At the r2SCAN+U level, tetragonal CrCsF₄ (P4/mmm) shows a ΔE_f of -3.11 eV atom⁻¹.
According to r2SCAN, Zr6Al7B16 (P-3m1) has a crystallographic density D_x of 4.65 g/cm^3, an energy above the convex hull of competing phases of 75 meV atom⁻¹, a cohesive energy E_c of 6.06 eV atom⁻¹ and a total density of states (TDOS) at E_F of 0.18 per eV per atom.
According to HSE06, tetragonal AlLaBaO₄ (I4mm) has a calculated minimum vertical gap between the valence and conduction bands of 4.30 eV.
Measurements on Mn2P2O7 (C2/m) find a volume of 11.45 Å³/atom (diffraction). According to r2SCAN+U, thortveitite-type manganous pyrophosphate (C2/m) has a V/N of 11.5 Å3/atom.
According to PBE, monoclinic Sc₃CaO₅ (C2/m) has a total magnetic moment per atom of 0.00 μB per atom.
According to r2SCAN, tetragonal Fe₄Mn₆Hf₅ (I4₁/a) has a crystallographic density D_x of 10.53 g/cm^3, an energy above the convex hull of competing phases of 54 meV atom⁻¹, a cohesive energy E_c of 4.82 eV atom⁻¹ and a total density of states (TDOS) at E_F of 0.70 per eV per atom.
At the r2SCAN level, tetragonal PdGd₂Se₄ (I4̄2d) shows a ΔE_f of -1.47 eV atom⁻¹.
According to PBE, CeCrTaO6 (P-1) has a ΔE_f of -2.78 eV atom⁻¹.
At the PBE level, monoclinic PtNiY₂O₆ (P2₁/c) shows a V/N of 11.7 Å3/atom.
According to HSE06, triclinic BiLu₄O₄Br (P1̄) has a calculated minimum vertical gap between the valence and conduction bands of 1.91 eV.
At the HSEsol level, hexagonal CdBaOTe (P6₃mc) shows a ΔE_f of -1.67 eV atom⁻¹.
According to PBE, hexagonal trimanganese dinitride (P6₃/mmc) has a crystallographic density D_x of 6.37 g/cm^3, an energy above the convex hull of competing phases of 132 meV atom⁻¹, a cohesive energy E_c of 4.61 eV atom⁻¹ and a total density of states (TDOS) at E_F of 0.63 per eV per atom.